First-principles data

| Compound | Symmetry | Method | Volume [Å³/atom] | experimental value |
|---|---|---|---|---|
| B-holmia | - | r²SCAN | 13.4 | Ho2O3 (Ia-3): volume 14.80 Å³/atom (diffraction) |
| ordered Ba0.5Sr0.5Be2N2 | P4/nbm | r2SCAN+rVV10 | 12.5 | - |
| AlLaSrBaSe5 | Fmmm | r2SCANh | 27.7 | - |
| PdK8I6 | Fm-3m | r2SCAN+rVV10 | 46.3 | - |
| Ba4Ni3V(P2O7)4 | P1 | r2SCAN+U | 13.0 | - |
| Sn2Hf4InN3 | R-3m | r²SCAN | 16.7 | - |
| calcium dioxide (CaO2) | P42/mnm | r²SCAN | 12.9 | - |
| rubidium niobate (RbNbO3) | P4mm | HSEsol | 15.8 | RbNbO3 (P-1): volume 17.27 Å³/atom (diffraction) |
| B2 AlSc | - | r²SCAN | 19.1 | - |
| Sm2KAsS2 | P-3m1 | r2SCAN+rVV10 | 26.6 | - |
| MgCaSbCl | R-3m | r2SCAN+rVV10 | 26.9 | - |
| lithium pentafluoroorthotellurate (LiTeOF5) | C2/m | r²SCAN | 16.6 | - |
| MoTiTe2S2 | R-3m | r2SCAN+rVV10 | 22.4 | - |
| CsTi10Ge10Sb10 | I4/mmm | r2SCAN+rVV10 | 19.8 | - |
| CuO | P-1 | r2SCAN+U+rVV10 | 10.0 | CuO (C2/c): volume 10.13 Å³/atom (diffraction) |
| Ta2Ce2C3 | Cmmm | r²SCAN | 14.7 | - |
| ZnBiF7 | Imma | r2SCAN+rVV10 | 15.5 | - |
| PtLu2Ge6 | C2/m | r²SCAN | 19.2 | - |
| Bi4AuMo2ReO16 | P1 | r²SCAN | 14.4 | - |
| ZnGa2P2S | Pmn21 | r²SCAN | 20.1 | - |
| CuP15 | P-1 | r²SCAN | 22.0 | - |
| Be50C19N8 | P-31m | r²SCAN | 6.8 | - |
| TaCuCs2Se4 | P2/c | r2SCAN+rVV10 | 32.9 | - |
| Ca3SbN | P63/mmc | r²SCAN | 23.4 | Ca3SbN (Pm-3m): volume 22.87 Å³/atom (diffraction) |
| InSc2Se | P63/mmc | r²SCAN | 22.5 | - |
| ordered ErSb0.25As0.75 | Pm-3m | r2SCAN+rVV10 | 24.8 | - |
| MnCu3S4 | P-43m | r²SCAN | 19.7 | - |
| Ga4ZnCu11 | Pm-3m | r²SCAN | 12.3 | - |
| Ga7YLa8O24 | R-3 | HSE06 | 12.2 | - |
| Y4N2Te3 | Pnnm | r²SCAN | 26.0 | - |
| HgMg2Te3 | Cmc21 | r2SCAN+rVV10 | 33.8 | - |
| Ga8CuAg15B8O32 | I-4 | r2SCANh | 11.1 | - |